Computed values

At the DFT-r2SCAN level, Cl substituting for Se (next to 4 Zn) in CdSe2TeZn2 (No. 8) (1 in 12) shows a unit-cell parameter a of 13.94 Å, a lattice parameter b of 4.265 Å, a c-axis length of 12.01 Å, an average distance from the dopant site to its 4 nearest neighbors of 2.671 Å and a relative change in volume per atom of 1.422 %. According to DFT-r2SCAN, Al5As2Sb3 (Cm) has a unit-cell parameter a of 13.99 Å, a lattice parameter b of 4.228 Å and a c-axis length of 10.36 Å. According to DFT-r2SCAN, Sc substituting for Y in CrB-type YSi (Cmcm) (1 in 16) has a unit-cell parameter a of 4.267 Å, a lattice parameter b of 10.53 Å, a c-axis length of 3.829 Å, an average distance from the dopant site to its 7 nearest neighbors of 2.956 Å and a relative change in volume per atom of -0.997 %. According to DFT-r2SCAN, Al5CuHf (No. 123) has a unit-cell parameter a of 4.151 Å and a c-axis length of 6.670 Å. At the DFT-r2SCAN level, MgNiP (No. 129) shows a unit-cell parameter a of 3.780 Å, a c-axis length of 5.868 Å, a calculated density of 4.514 g cm⁻³, a ⟨d_NN⟩ of 2.409 Å and a min. internuclear distance of 2.309 Å. According to DFT-r2SCAN, Ge substituting for C in C2MoTa (No. 164) (1 in 18) has a unit-cell parameter a of 3.058 Å, a c-axis length of 5.667 Å, an average distance from the dopant site to its 6 nearest neighbors of 2.499 Å and a relative change in volume per atom of 3.482 %. According to DFT-PBEsol, Ag substituting for Cu in CuSn2S4 (I41/amd) (1 in 4) has a unit-cell parameter a of 7.493 Å, a c-axis length of 10.61 Å, an average distance from the dopant site to its 4 nearest neighbors of 2.434 Å and a relative change in volume per atom of 2.168 %. As measured, HfO2 (phase not stated) has a density of 10.108 g/cm³ (X-ray diffraction). At the DFT-HSE06 level, HfO2 (No. 12) shows a unit-cell parameter a of 6.052 Å, a lattice parameter b of 8.813 Å, a c-axis length of 5.653 Å, a calculated density of 8.141 g cm⁻³, a ⟨d_NN⟩ of 2.038 Å and a β (conventional cell) of 121.3 degrees. In the lab, Ge2NiPr (Cmcm) shows a = 4.235, b = 16.8, c = 4.212 Å (powder X-ray diffraction, on the paper's own axes). According to DFT-PBEsol, Ge2NiPr (No. 63) has a unit-cell parameter a of 4.163 Å, a lattice parameter b of 16.51 Å, a c-axis length of 4.164 Å, a calculated density of 8.004 g cm⁻³, a ⟨d_NN⟩ of 2.524 Å and a min. internuclear distance of 2.294 Å. At the DFT-r2SCAN level, In6Pt (No. 123) shows a unit-cell parameter a of 4.595 Å and a c-axis length of 8.111 Å. At the DFT-PBEsol level, Cl substituting for Br in a sheet of Br6Cu2Mo (1 in 24) shows a unit-cell parameter a of 6.537 Å, a z_max − z_min of the atomic positions of 3.077 Å, an average distance from the dopant site to its 2 nearest neighbors of 2.289 Å and a per-atom area change ΔA/A_0 of -0.341 %. At the DFT-r2SCAN level, Zr substituting for Sc (14-fold site) in Sc4RuInGa2 (R-3m) (1 in 16) shows a unit-cell parameter a of 4.756 Å, a c-axis length of 23.19 Å, an average distance from the dopant site to its 14 nearest neighbors of 3.064 Å and a relative change in volume per atom of 0.269 %. At the DFT-r2SCAN level, Sr substituting for Ag in L12 Pt3Ag (Pm-3m) (1 in 8) shows a unit-cell parameter a of 3.997 Å, an average distance from the dopant site to its 12 nearest neighbors of 2.896 Å and a relative change in volume per atom of 2.129 %. At the DFT-r2SCAN level, a nanosheet of Se2Te2TiZr shows a unit-cell parameter a of 3.777 Å, a lattice parameter b of 6.600 Å and a z_max − z_min of the atomic positions of 3.571 Å. According to DFT-HSE06, K3NbO2S2 (No. 42) has a unit-cell parameter a of 9.357 Å, a lattice parameter b of 10.36 Å, a c-axis length of 9.155 Å, a calculated density of 2.292 g cm⁻³, a ⟨d_NN⟩ of 2.290 Å and a mean nearest-neighbour distance of S of 2.341 Å. At the DFT-r2SCAN level, Sn2TaTi3 (No. 164) shows a unit-cell parameter a of 4.687 Å and a c-axis length of 5.713 Å.